Crystal & Space group & Case & measured & Method & Remark & Result \\
\hline
La4Bi3Te & Fmmm & - & - & r²SCAN & - & DOS within ~0.4 eV of E_F 0.344 states/eV per atom \\
Mo2WO8 & P-3m1 & - & - & HSE & - & DOS within ~0.4 eV of E_F 0.206 states/eV per atom \\
Pd9NiAg2 & P4/mmm & -1% biaxial strain in the (001) plane & - & PBEsol+SOC & - & DOS within ~0.4 eV of E_F 1.258 states/eV per atom; maximum absolute local orbital moment 0.096 μ_B \\
Pu2C3-type yttrium sesquicarbide & - & -2% strain applied along the [110] axis & - & GGA-PBEsol & - & DOS within ~0.4 eV of E_F 0.328 states/eV per atom; elastic strain energy 2.037 meV/atom; σ (uniaxial, tension positive) -2.725 GPa \\
PtSe2 & Pa-3 & - & - & SCAN & - & DOS within ~0.4 eV of E_F 0.573 states/eV per atom \\
Ba2Ru3O8 & C2/m & - & - & MGGAC & - & DOS within ~0.4 eV of E_F 0.606 states/eV per atom \\
dimanganese boride & Fddd & +3% biaxial strain parallel to (100) & - & MN15-L & - & DOS within ~0.4 eV of E_F 0.989 states/eV per atom \\
Sc2Rh4SnGe & P4/nmm & - & - & HISS & doubtful & DOS within ~0.4 eV of E_F 0.180 states/eV per atom \\
Sn2VHfS8 & P3m1 & +1% biaxial strain parallel to (0001) & - & MVS & - & DOS within ~0.4 eV of E_F 0.251 states/eV per atom; spin polarization near E_F 86.45 %; largest atomic spin magnetic moment 1.321 μ_B \\
Al3PtTiTa & P-3m1 & ordering with P-3m1 symmetry, 62% of pairs unlike & - & HSE & - & DOS within ~0.4 eV of E_F 0.439 states/eV per atom \\
Ta2Si6C7Ge & R3m & - & - & GGA-PBEsol & - & DOS within ~0.4 eV of E_F 0.252 states/eV per atom \\
ZrHf4S9Te & P3m1 & - & - & SCAN+rVV10 & - & DOS within ~0.4 eV of E_F 0.176 states/eV per atom \\
NiPdCaSrAs4 & P1 & - & - & GGA-PBEsol & - & DOS within ~0.4 eV of E_F 0.372 states/eV per atom \\
Rh12ZrHfY2 & I4/mmm & - & - & r²SCAN & - & DOS within ~0.4 eV of E_F 0.853 states/eV per atom \\
NiCo3Ir & Imm2 & - & - & r2SCAN+SOC & - & DOS within ~0.4 eV of E_F 1.044 states/eV per atom; largest atomic spin magnetic moment 1.938 μ_B; maximum absolute local orbital moment 0.098 μ_B \\
Co2PdPtMn8 & C2/m & on the lattice of Co2PdPtNi8 & - & HSE & - & DOS within ~0.4 eV of E_F 0.392 states/eV per atom; spin polarization near E_F -45.03 %; largest atomic spin magnetic moment 3.870 μ_B \\
C14 Laves phase Co2Ta & - & - & - & AM05 & - & DOS within ~0.4 eV of E_F 1.418 states/eV per atom \\
Pt2PSb2Cl & P2_1 & at the lattice parameters of Pd2PSb2Cl & - & r²SCAN & - & DOS within ~0.4 eV of E_F 0.209 states/eV per atom \\
Sc3Ge4 & Cmcm & - & - & r²SCAN & - & DOS within ~0.4 eV of E_F 0.327 states/eV per atom \\
Pt2SnWS8 & C2/m & - & - & GGA-PBEsol & - & DOS within ~0.4 eV of E_F 0.352 states/eV per atom \\
Al12Mn & Im-3 & P = 5 GPa & - & r²SCAN & - & DOS within ~0.4 eV of E_F 0.247 states/eV per atom \\
PdNb3O8 & Cm & at the lattice parameters of Nb3NiO8 & - & r²SCAN & - & DOS within ~0.4 eV of E_F 0.299 states/eV per atom \\
NiAg9Ta2 & P4/mmm & at the lattice parameters of Ta2Pt9Ni & - & GGA-PBEsol & - & DOS within ~0.4 eV of E_F 1.056 states/eV per atom; spin polarization near E_F -0.73 %; G_Hill 30.80 GPa; E_Hill 88.42 GPa; stiffness matrix element C11 234.3 GPa; stiffness matrix element C12 222.4 GPa \\
VTiS2 & P-31m & - & - & GGA-PBEsol & - & DOS within ~0.4 eV of E_F 0.694 states/eV per atom \\
PtNi2IrSc2 & C2/c & [001]–[010] shear strain: +3.38% & - & vdW-DF2 & - & DOS within ~0.4 eV of E_F 0.861 states/eV per atom \\
NiLa2O4 & Cmce & - & ordered moment 1.7 μB (for Ni, roughly, by neutron diffraction) & GGA-PBEsol & doubtful: it relaxed to a cell whose proportions differ from the given one's by over 8% & DOS within ~0.4 eV of E_F 0.270 states/eV per atom; spin polarization near E_F -42.66 %; largest atomic spin magnetic moment 0.428 μ_B \\
Co5MoTa6 & Immm & - & - & GGA-PBEsol & not the ground state & DOS within ~0.4 eV of E_F 0.981 states/eV per atom; spin polarization near E_F 0.71 %; largest atomic spin magnetic moment 1.317 μ_B \\
Fe3Pd2Ni & Imma & - & - & GGA-PBEsol & - & DOS within ~0.4 eV of E_F 0.731 states/eV per atom; spin polarization near E_F -51.12 %; largest atomic spin magnetic moment 2.889 μ_B \\
Zr2FeAl3 & R-3m & spins parallel & - & SOGGA & - & DOS within ~0.4 eV of E_F 0.948 states/eV per atom; spin polarization near E_F -8.48 %; largest atomic spin magnetic moment 1.777 μ_B \\
Al6Pt3Ni2Co & Pm & - & - & r²SCAN & - & DOS within ~0.4 eV of E_F 0.439 states/eV per atom \\
YMnFeSi2 & F222 & at 12 GPa & - & LDA & - & DOS within ~0.4 eV of E_F 0.854 states/eV per atom; spin polarization near E_F -25.67 %; largest atomic spin magnetic moment 1.506 μ_B \\
MoMnAs & P4/nmm & - & - & GGA-PBEsol & - & DOS within ~0.4 eV of E_F 0.732 states/eV per atom; largest atomic spin magnetic moment 2.870 μ_B \\